Simulation summary

Compound; Space group; System; Theory; Result; measured
ZrWCoSi2; I-4m2, No. 119; -; GGA-PBEsol; net magnetization 0.24 μ_B/atom; -
Ba3CaGa3; P6_3/mmc, No. 194; neutral Ca vacancy (V_Ca), 42-atom supercell; GGA-PBEsol; DOS near EF (about ±0.4 eV) 0.667 states/eV per atom; -
Au5AgSb; P4/mmm, No. 123; -; r2SCAN+rVV10; DOS near EF (about ±0.4 eV) 0.345 states/eV per atom; -
copper molybdate; C2/c, No. 15; -; r²SCAN; "largest local spin magnetic moment μ_spin 0.645 Bohr magnetons; median photon energy of the optical transitions 4.960 eV"; -
Be4SbAsN6; Cm; -; GGA-PBEsol; average electron effective mass 0.39 m_0; -
sillimanite (Al2SiO5); -; Fe substituting for Al (Fe_Al) (6-fold site), on 1 of 8 sublattice sites; HSE; "unit cell dimension a 7.752 Å; length of lattice vector b 5.800 Å; length of lattice vector c 7.543 Å; average of the 6 shortest interatomic distances from the doping site 2.003 Å; relative change in volume per atom 2.038 %"; -
MoNi5; Cmmm, No. 65; (100)-oriented surface, 5.3 Å thin film; vdW-DF-C09; work function Φ 4.42 eV; -
Ru6Al5P; Immm; -; HSE12s; DOS near EF (about ±0.4 eV) 0.390 states/eV per atom; -
Ag4Cu5; P-1, No. 2; -; r²SCAN; volume 14.2 Å3/atom; -
copper aluminum ditelluride; I-42d, No. 122; Cr substituting for Cu (Cr_Cu), on 1 of 8 sublattice sites; SevenNet-0 (machine-learned potential); substitutional energy 0.99 eV; -
Hf2Au3; P4/nmm, No. 129; (101)-oriented surface, 10.2 Å thin film; MGGAC; calculated band gap 0.00 eV; -
CaH4O2Cl2; C2/m; -; WC; volume 16.5 Å3/atom; CaH4O2Cl2 (Pbcn): volume 14.76 Å³/atom (diffraction)